First-principles data

Compound & Space group & System & Theory & Remark & Result & experiment \\
\hline
C15 Fe$_2$Zr & - & - & PBEsol & - & shear modulus of a randomly oriented polycrystal 73.4 GPa; polycrystalline Young's modulus E 193 GPa; isotropic transverse contraction ratio 0.317; stiffness matrix element C11 252 GPa; stiffness matrix element C12 138 GPa; stiffness matrix element C13 138 GPa & shear modulus = 75.6 GPa (C15 Laves, polycrystal, corrected for porosity, ultrasonic pulse-echo), Young's modulus = 186 GPa (polycrystal, sound velocities), Poisson's ratio = 0.26 (polycrystal, derived from the sound-velocity E and G of Okada et al.) \\
GdAl2 & Fd-3m & - & revPBE+D3 & - & shear modulus of a randomly oriented polycrystal 73.2 GPa; polycrystalline Young's modulus E 170 GPa; isotropic transverse contraction ratio 0.164; stiffness matrix element C11 186 GPa; stiffness matrix element C12 33.6 GPa; stiffness matrix element C13 33.6 GPa & C11 = 161 GPa, C12 = 34.92 GPa (4 K, measured elastic constants) \\
baryte (barium sulphate) & - & - & PBEsol, Reuss's bound at 300 K, on the crystal relaxed again in that & - & compression modulus 51 GPa & bulk modulus = 58.5 GPa (barite-type orthorhombic, powder, high-pressure x-ray diffraction) \\
PtPr & #62 & - & r2SCAN & - & atomic volume 24.6 Å^3/atom & - \\
Ba3V4O13 & C2/c & - & HSE06+D3 & - & formation energy per atom -2.80 eV per atom & - \\
potassium orthotungstate & #12 & - & PBE & - & atomic volume 19.3 Å^3/atom & volume = 18.36 Å³/atom (diffraction) \\
hexagonal yttrium monoaluminate & - & - & PBEsol & - & atomic volume 11.7 Å^3/atom & volume = 12.34 Å³/atom (diffraction) \\
LiCrGe2O6 & P21/c & - & BEEF-vdW & - & shear modulus of a randomly oriented polycrystal 54.6 GPa; polycrystalline Young's modulus E 137 GPa; isotropic transverse contraction ratio 0.253; stiffness matrix element C11 175 GPa; stiffness matrix element C12 76.3 GPa; stiffness matrix element C13 61.7 GPa & - \\
Pb$_5$S$_2$I$_6$ & #12 & - & BLYP & it relaxed far from the starting structure & cell parameter a 16.534 Å; unit cell dimension b 4.662 Å; c-axis lattice parameter 15.868 Å; beta 100.44 ° & a = 14.338, b = 4.437, c = 14.552 Å (single crystal, single-crystal X-ray diffraction, on the paper's own axes) \\
M-fergusonite samarium orthoniobate & - & - & revPBE & - & electronic dielectric constant 4.57 & - \\
δ-TiH2 & Fm-3m & - & rVV10 & - & formation energy per atom -0.48 eV per atom & formation enthalpy = -130.3 kJ/mol (reaction calorimetry with H2 gas at 323 K) \\
rhombohedral bismuth iron oxide & - & - & rVV10 & - & stiffness matrix element C33 137 GPa; stiffness matrix element C44 33.6 GPa; stiffness matrix element C66 43.0 GPa & C44 = 40 GPa (by acoustic pump-probe spectroscopy, on a single crystal) \\
copper monofluoride & #216 & - & PET-OMat (a learned potential that was trained on PBE), at its own relaxed structure and not DFT's & - & atomic volume 14.3 Å^3/atom & - \\
chalcopyrite copper aluminium ditelluride & - & geometry optimized at the r²SCAN+rVV10 level & PBE0 & - & calculated smallest direct gap 2.90 eV & band gap = 2.06 eV \\
rock-salt silver monochloride & - & - & HSE06+D3 & - & formation energy per atom -0.60 eV per atom & formation enthalpy = -127.1 kJ/mol (298 K) \\
wolframite-type magnesium wolframate & #13 & - & HSE06 & - & formation energy per atom -2.45 eV per atom & formation enthalpy = -345.2 kcal/mol (298 K) \\